[DFT-r2SCAN] monoclinic calcium tungsten oxide CaWO4 (No. 13), (010)-oriented surface, 11.5 Å film: surface formation energy = 0.39 J/m2
[PET-OMAD-S+D3(BJ) (machine-learned potential)] trigonal Ga8TeSe6S (No. 156), neutral selenium vacancy (site 5 of 6), 48-atom cell, from the pure elements: formation energy = 2.66 eV
[DFT-r2SCAN] monoclinic Cr-Co compound CrCo5 (No. 8) (remark: doubtful): formation energy = 0.15 eV/atom
[DFT-HSE06] monoclinic Cr-Pd-Au compound CrPd3Au (No. 15), (110)-oriented surface, 8.6 Å film (remark: not the ground state): net magnetization = 0.81 Bohr magnetons per atom
[DFT-r2SCAN] TiMo (Pm-3m): crystal density = 7.595 g cm⁻³, average nearest-neighbor distance ⟨dNN⟩ = 2.733 Å, average distance from Mo to its 8 nearest neighbors = 2.733 Å, average distance from Ti to its 8 nearest neighbors = 2.733 Å
[DD-r2SCANH] InGaF6 (P-31c), neutral Ga-on-In antisite, 48-atom cell: theoretical largest energy gap near the Fermi level = 10.40 eV, theoretical energy separation between the highest filled and lowest empty states = 10.40 eV
[DFT-PBEsol] tetragonal Zn2SnSiAs4 (No. 121), neutral interstitial silicon, 32-atom cell (remark: doubtful): total magnetization of the cell = 0.474 μB, maximum site-projected spin moment = 0.047 μB
[DFT-HSE06] IrCo5 (P-62m), (10-10) surface, 11.3 Å film: work function Φ = 4.34 eV
[DFT-HSE06] hexagonal Nb4AlC2As (No. 187), neutral aluminum on the arsenic site, 32-atom cell, from the pure elements (remark: doubtful: it includes the strain energy of another functional's geometry): formation energy = 1.11 eV
[HSE06+D3] CdI2-type CaI2, ultrathin sheet, 4 layers: cleaving energy = 0.12 J/m2
[vdW-DF2] orthorhombic Ta-Rh compound TaRh2 (No. 63) (remark: doubtful: it includes the strain energy of another functional's geometry): formation energy = -0.42 eV/atom
[DFT (LDA)] orthorhombic B3Si (No. 74): theoretical largest energy gap near the Fermi level = 1.397 eV, theoretical energy separation between the highest filled and lowest empty states = 1.397 eV; vs experimental value: band gap 2.0 eV (diffuse reflectance)
[r2SCAN0] Ca2Al2O5 (Ima2), Cd substituting for Al (4-fold site), 1 in 8: theoretical largest energy gap near the Fermi level = 4.189 eV, theoretical energy separation between the highest filled and lowest empty states = 0.626 eV, total magnetization of the cell = 1 μB, maximum site-projected spin moment = 0.271 μB
[EAM (force field)] tetragonal Ti-Ta compound Ti2Ta5 (No. 139): frequency of the lowest Γ-point optical mode (negative values denote imaginary frequencies) = 62.31 cm^-1
[r2SCAN+D3(BJ)] monoclinic Mo2ReS5Te (No. 8): average volume per atom = 19.2 Å³/atom
[AM05] hexagonal Ca-Pd-Al compound CaPd4Al6 (No. 187): D(E) averaged from about 0.4 eV below to about 0.4 eV above EF = 0.351 states/eV per atom